Simulation summary

BiKLi2 in R-3m, no. 166 | HSE06 hybrid DFT | mean atomic volume: 29.4 A^3/atom
Be5STe4 in R3m | MACE-MPA-0 (machine-learned potential) | mean atomic volume: 21.5 A^3/atom
D022 MoNi3 | vdW-DF2 | mean atomic volume: 12.8 A^3/atom; vs expt.: MoNi3 (Pmmn): volume 11.90 Å³/atom (diffraction)
LaLuSe3 in Pnma, no. 62 | BLYP | mean atomic volume: 29.5 A^3/atom
Ba2N4TiZr in P4mm, no. 99, +2.4% biaxial strain in the (001) plane | GGA-PBEsol | mean atomic volume: 17.1 A^3/atom
Rb2CdF2I2 in I4/mmm | rev-vdW-DF2 | mean atomic volume: 29.0 A^3/atom
Cd2Hg2SSeTe2 in Amm2, no. 38 | HSE06 hybrid DFT | mean atomic volume: 31.3 A^3/atom
Al5AsSb4 in Cm, no. 8 | HSE06 hybrid DFT | mean atomic volume: 28.0 A^3/atom
LaMg2Y3 in P4/mmm, no. 123 | r2SCAN+SOC | mean atomic volume: 30.4 A^3/atom
La5O9Y in P31m, no. 157 | r2SCAN0 | mean atomic volume: 15.8 A^3/atom
AlIn2N3 in P3m1, no. 156, -2% biaxial strain in the (0001) plane | r2SCAN meta-GGA | mean atomic volume: 13.4 A^3/atom
CdInMg in F-43m, no. 216 | r2SCAN meta-GGA | mean atomic volume: 25.0 A^3/atom
AlCaMg in Imma, no. 74 | optB88-vdW | mean atomic volume: 24.1 A^3/atom
Al2Si in P-3m1, no. 164 | DFT-LDA | mean atomic volume: 18.0 A^3/atom
Cd3Hg2Se5 in I-4m2, no. 119 | PBEsol0+SOC | mean atomic volume: 27.9 A^3/atom
ZrAuAl in F-43m | GGA-PBEsol | mean atomic volume: 20.4 A^3/atom
LaMg2Pd2 in Fmmm, no. 69 | HSE03 | mean atomic volume: 21.7 A^3/atom
Ga3Ir4Si in P4/mmm, no. 123 | r2SCAN meta-GGA | mean atomic volume: 13.8 A^3/atom
AlAs in P4_2/mnm, no. 136 | sX-LDA | mean atomic volume: 22.9 A^3/atom; vs expt.: AlAs (F-43m): volume 22.67 Å³/atom (diffraction)
fct CoPt, -1.2% uniaxial strain along [110] | GGA-PBEsol | mean atomic volume: 12.9 A^3/atom; vs expt.: unstrained CoPt (P4/mmm): volume 13.34 Å³/atom (diffraction)
BaCuIr2 in R3m, no. 160, -3.6% biaxial strain in the (0001) plane | r2SCAN-L | mean atomic volume: 21.7 A^3/atom
MAX-phase CGaMn2 | PET-OMat-S (machine-learned potential) | mean atomic volume: 11.2 A^3/atom
Tl2ZrF6 in P-3m1, at 5 GPa | GGA-PBEsol | mean atomic volume: 15.2 A^3/atom
2H-CSi, +2.4% uniaxial strain along [1-100] | Tersoff (force field) | mean atomic volume: 10.5 A^3/atom; vs expt.: unstrained CSi (P63mc): volume 10.34 Å³/atom (diffraction)
CaF6NaSc in P3, no. 143 | GGA-PBEsol | mean atomic volume: 11.1 A^3/atom
O in Cmme, no. 67 | rVV10 (remark: doubtful: it relaxed to a cell whose proportions differ from the given one's by over 8%) | mean atomic volume: 11.9 A^3/atom
Al4NAs3 in Amm2, +3% biaxial strain in the (010) plane | PET-OMAD-S (machine-learned potential) | mean atomic volume: 20.0 A^3/atom
Cu5InSb in P4/mmm | r2SCAN+rVV10 | mean atomic volume: 15.2 A^3/atom
GePt in P4/nmm, no. 129 | TM | mean atomic volume: 15.6 A^3/atom; vs expt.: GePt (Pnma): volume 16.14 Å³/atom (diffraction)
V2Pd8NiRu in C2/m | HSE06 hybrid DFT | mean atomic volume: 13.9 A^3/atom
Au3GaSr2 in Pmm2, no. 25 | PET-MAD-S 1.6 (machine-learned potential) | mean atomic volume: 25.4 A^3/atom
GaPtZr in P6_3/mmc, no. 194, -0.75% uniaxial strain along [11-20] | HSE06 hybrid DFT | mean atomic volume: 17.1 A^3/atom